DFT results

When ZrPtNi3Pd (Cm) (Cm order with 33% unlike pairs) is calculated with r²SCAN, the density of states within about 0.4 eV of the Fermi level is 0.935 states/eV per atom and the energy relative to the R3m order is 7.582 meV/atom.

When C₁₂O₁₂Ru₄S₄ (I4̄3m) (under 4.5 GPa pressure) is calculated with DFT-LDA, the mean electron mass is 2.03 m_e.

We ran MACE-MPA-0 (machine-learned potential) on USb2 (P4/nmm) and found that its shear modulus (Hill average) is 31.03 GPa, its Young's modulus (Hill average) is 81.99 GPa, its elastic constant C11 is 121.3 GPa, its elastic constant C12 is 82.76 GPa, its elastic constant C13 is 41.26 GPa and its elastic constant C33 is 120.8 GPa.

We ran DFT-LDA on zinc metagermanate (ZnGeO₃) (Amm2) and found that its energy of formation is -1.7 eV/atom.

When potassium tetrafluoroaurate (KAuF₄) (P4/mmm) is calculated with HSE (remark: doubtful: it includes the strain energy of another functional's geometry), the energy of formation is -1.5 eV/atom.

We ran r²SCAN on Rb₂MoOCl₅ (I4mm) (using the K₂MoOCl₅ cell parameters) (remark: doubtful) and found that its mean electron mass is 1.92 m_e.

We ran r2SCAN+rVV10 on Ni₄Cu₅ (I4/mmm) and found that its net moment is 0.2 μB/atom.

When beta-molybdenum digermanide is calculated with MACE-MPA-0 (machine-learned potential), the volume is 16 Å³/atom. As measured, MoGe2 (Pnma) has a volume of 15.65 Å³/atom (diffraction).